In the lab, InTe (Fm-3m) shows a volume of 29.22 Å³/atom (diffraction). Within PBE+D3(BJ), InTe [R3m, rhombohedral] is found to have an average volume per atom of 34.8 Å³/atom.

Measurements on ZrSrO3 (Pnma) find a volume of 13.79 Å³/atom (diffraction). Within LAK, cubic ZrSrO3 is found to have an average volume per atom of 14.6 Å³/atom.

Within PBE+D3(BJ), PtSSe [P-3m1] is found to have an average volume per atom of 18.4 Å³/atom.

Within PBE, MoTiCa2O6 [I4/m, tetragonal] is found to have an average volume per atom of 11.8 Å³/atom.

Within rigid-ion Morse (force field), GeSi2O6 [C222] (at 12 GPa) is found to have an average volume per atom of 13.7 Å³/atom.

BePb4S4Se [Cm, monoclinic] was studied in PET-OMat-S (machine-learned potential), where its average volume per atom equals 27.1 Å³/atom.

Experimentally, GeHfO4 (I41/a) has a volume of 10.34 Å³/atom (diffraction). GeHfO4 [Cmmm] was studied in WC, where its average volume per atom equals 11.1 Å³/atom.

In experiments on ZrN (Fm-3m), the volume is 11.99 Å³/atom (diffraction). B1 ZrN was studied in LDA, where its average volume per atom equals 11.6 Å³/atom.

Al3Ga2P4As [R3m, rhombohedral] was studied in GFN1-xTB (tight binding), where its average volume per atom equals 21.9 Å³/atom.

Within r2SCAN, InPtLi2 [F-43m, cubic] is found to have an average volume per atom of 15.8 Å³/atom.

Within PET-OMat-S (machine-learned potential), CdSiN2 [R3m, rhombohedral] is found to have an average volume per atom of 12.5 Å³/atom.

Co3Pt2Cu3 [P-4m2] (+0.75% uniaxial strain along [001]) was studied in EAM (force field), where its average volume per atom equals 11.8 Å³/atom.